| Crystal | Symmetry | experiment | Functional | Calculated energy gap [eV] |
|---|---|---|---|---|
| chalcopyrite ZnGeSb2 | - | - | r²SCAN | 0.15 |
| ordered Sr0.5Ca0.5S | No. 123 | - | r²SCAN | 2.85 |
| Ga2Si2O7 | No. 14 | - | r²SCAN | 4.56 |
| Cu3SbTe4 | No. 121 | - | r²SCAN | 0.00 |
| Ba3SiI2 | Fddd | - | r2SCAN+rVV10 | 0.28 |
| BeLiN | No. 14 | - | HSE | 3.90 |
| C6ON2S4F | No. 36 | - | HSE | 0.00 |
| SnAgF6 | No. 2 | - | HSE | 2.74 |
| RuSr3NaO6 | No. 167 | - | HSE | 2.93 |
| half-Heusler BiPdY | No. 216 | band gap 0.1 eV (4.6 K, scanning tunnelling spectroscopy) | HSE | 0.31 |
| Ba2HfTiO6 | P4mm | BaHf0.5Ti0.5O3 (alloy, amorphous): optical gap 4.6 eV (film, direct allowed transition fit, spectroscopic ellipsometry) | HSE | 4.05 |
| scheelite-type Mo2YNaO8 | No. 82 | - | HSE | 4.67 |
| monoclinic NaSbS2 | - | optical gap 1.73 eV (at room temperature, by diffuse reflectance, on a powder) | HSE | 1.57 |
| Au2CdSiSeS3 | No. 8 | - | HSE | 1.54 |
| ZrTi2N | C2/m | - | r²SCAN | 0.00 |
| SrLa2Sc2O7 | P42/mnm | - | HSE | 5.46 |
| Ni3MgSi2 | No. 194 | - | GGA-PBEsol | 0.00 |
| C2H6TeSBr4 | P-1 | - | HSE | 2.59 |
| half-Heusler SnNiZr | No. 216 | band gap 0.45 eV (half-Heusler, single crystal, optical reflectivity with Kramers-Kronig analysis) | HSE | 0.58 |
| Pd3YS4 | No. 223 | - | r²SCAN | 0.00 |
| PdSeO3 | No. 11 | PdSeO3 (P21/m): optical gap 2.71 eV (nanostructure, 2 layers, UV-vis absorption) | G0W0 with spin-orbit coupling | 2.68 |
| KRb2SbBr6 | No. 225 | - | HSE | 3.60 |
| Nb2SrO4 | No. 57 | - | HSE | 1.89 |
| AsTeBr | No. 12 | - | HSE | 0.78 |